Calculated properties

wurtzite gallium(III) phosphide(11-20) slab in P6_3mc, no. 186, 5.7 Å film by rSCAN → electron affinity 4.64 eV; vs observed: GaP (cubic, F-43m): electron affinity = 3.8 eV
Ga2GeSiO7(010) slab in Cm, no. 8, 4.1 Å film by DFT-PBE → electron affinity 5.54 eV
TaPO5, thin film exposing the (100) face, about 10 Å thick (on the ordered crystal's own axes), with Se for the outermost O by HSE06@PBE → electron affinity 4.09 eV
hafnium titanate(100) slab in C2/m, no. 12, 10.1 Å film by RPBE → electron affinity 3.28 eV
sodium bismuth sulfide(100) slab in Fdd2, no. 43, 10.2 Å film by DFT (LDA) → electron affinity 4.11 eV
HfSnS4(110) slab in Imma, no. 74, 10.3 Å film by DFT-PBEsol → electron affinity 5.09 eV
MgSnAs2, thin film exposing the (11-20) face, about 9 Å thick (on the ordered crystal's own axes) by PBE+D3(BJ) → electron affinity 4.52 eV
Pb2SnSe3 in I4/mmm, (100) surface, 4.3 Å film by DFT-HSE06 → electron affinity 3.17 eV
monoclinic gallia(100) slab, 17.9 Å film by PBEsol+D3 → electron affinity 4.86 eV; vs observed: electron affinity = 4 eV (single crystal, (100) face, photoemission spectroscopy)
BaSrO2(110) slab in P4/mmm, no. 123, 10.9 Å film by optB88-vdW → electron affinity 1.47 eV
tetragonal strontium hafnate(100) slab, 11.4 Å film by DFT-r2SCAN → electron affinity 1.84 eV
zirconium oxide(010) slab in Pca2_1, no. 29, 5.1 Å film by DFT-PBEsol → electron affinity 3.92 eV; vs observed: ZrO2 (phase not stated): electron affinity = 2.4 eV
MoSSe, neutral Se-on-S antisite in a sheet, 36-atom cell by DFT-PBEsol (remark: doubtful) → electron affinity 4.29 eV
aluminum arsenide, thin film exposing the (110) face, about 10 Å thick, with Sb for the outermost As by DFT-PBE → electron affinity 4.44 eV
2H-SnS2 in P-3m1, sheet, 2 layers by PBE0@PBE → electron affinity 4.66 eV; vs observed: SnS2 (P-3m1): electron affinity = 4.16 eV (single crystal, 300 K, slight surface contamination, possible band bending, XPS and IPES)
Sn2ZrPtS4Se4, sheet by DFT-PBE → electron affinity 5.42 eV
cubic rubidium hexabromostannate(111) slab, 19.1 Å film by DFT (LDA) → electron affinity 5.39 eV
CdZnBr4 in C2/m, sheet, 1 layer by PBE+D3 → electron affinity 3.86 eV
In2SeS in Pm, no. 6, freestanding sheet, 1 layer by PBE+D3 → electron affinity 4.52 eV
InBP2(11-20) slab in R3m, no. 160, 3.6 Å film by DFT-PBEsol → electron affinity 4.23 eV
Cd3Zn2S3Se2(11-20) slab in R3m, no. 160, 6.1 Å film by DFT (LDA) → electron affinity 4.10 eV
TiSn4S10 in C2/m, no. 12, freestanding sheet, 1 layer by LAK → electron affinity 5.71 eV
ScAlN2(010) slab in C2/m, no. 12, 7.6 Å film by HSE03 → electron affinity 2.70 eV
GaAl4P5 in R3m, (11-20) surface, 7.8 Å film by DFT-PBE → electron affinity 4.30 eV
LaTaN2O(110) slab in Fmmm, no. 69, 5.6 Å film by DFT-PBEsol → electron affinity 2.10 eV
Hf3ZrSe8 in C2/m, no. 12, freestanding sheet, 1 layer by DFT (LDA) → electron affinity 5.32 eV
tetragonal caesium bifluoride(100) slab, 12.2 Å film by DFT (LDA) → electron affinity 1.20 eV
SiGe(100) slab in Pmna, no. 53, 7.9 Å film, hydrogen-capped by HSE06@PBE → electron affinity 3.20 eV
Cs2FI(100) slab in P4/mbm, no. 127, 8.7 Å film by DFT-HSE06 → electron affinity 0.78 eV
CdHgSSe(11-20) slab in P3m1, no. 156, 8.4 Å film by DFT (LDA) → electron affinity 4.72 eV
Sc2InN3(10-10) slab in P-3m1, no. 164, 11.1 Å film by HSE06+D3(BJ)-ATM → electron affinity 3.19 eV
alpha-LiAlO2 in R-3m, (11-20) surface, 7.0 Å film by PBE0@PBE → electron affinity 1.68 eV